GGA-PBE gives Pb3CdS4 [Pmmm] a formation enthalpy of -0.5 eV/atom.

GGA-PBE gives LaYAl2O6 [R32] (-3% uniaxial strain along [0001]) a cell parameter a of 5.393 Å, a c lattice constant of 12.61 Å, a ρ of 5.925 g cm⁻³, an average distance from each atom to its closest neighbor of 1.996 Å, a shortest La–neighbor distance in the first coordination shell of 2.410 Å and a longest La bond length in the first coordination shell of 2.410 Å.

GGA-PBEsol gives the titanium cobalt silicide TiCoSi [Pnma, no. 62] (+1.2% shear strain between [100] and [010]) an average DOS within approximately ±0.4 eV of the Fermi level of 0.766 states/eV per atom, a ΔE vs. the undeformed cell of 0.770 meV per atom and a shear component of the stress tensor of 1.614 GPa.

GGA-PBEsol predicts that NaFeO2 [C2/m] has a net spin moment of 0.0 μ_B/atom. Experiment gives NaFeO2 (R-3m) a saturation moment per atom of 1.25 μB (in a saturating field, pulsed-field magnetization to 25 T).

GGA-PBEsol gives Nb2Zr4C3N3 [P-3m1, no. 164] (P-3m1 order with 17% unlike pairs) a volume per atom of 12 Å³/atom.

GGA-PBEsol gives MgCd2CoO4 [Cm] (-4.5% uniaxial strain along [001]) a net spin moment of 0.0 μ_B/atom.

r²SCAN gives Al3Sc2BN6 [Cm, no. 8] a mh* (harmonic average over directions) of 2.663 m0.

GGA-PBEsol predicts that rock salt lithium chloride (+3% biaxial strain in the (110) plane) (remark: without LO-TO splitting) has a maximum zone-center phonon frequency (no LO-TO splitting) of 197 cm^-1. In experiments on LiCl (Fm-3m), the highest zone-centre phonon is 201 cm⁻¹ (film, far-infrared transmission).